We ran B3LYP on CeNi₂Al₃ in No. 191 and found that its m_spin(Ce) is 0.98 μB.

We ran vdW-DF-cx on Ce3Ga3Ge2O10S3 in P-62c and found that its m_spin(Ce) is 0.91 μB.

In experiments on CeIn3 (Pm-3m), the ordered moment is 0.6 μB (for Ce, neutron scattering). When CeIn3 in Pm-3m is calculated with optB88-vdW, the m_spin(Ce) is 0.87 μB.

We ran PBEsol with its own U and V on CeRu4P12 in Im-3 (on the r2SCAN structure) and found that its m_spin(Ce) is 0.00 μB.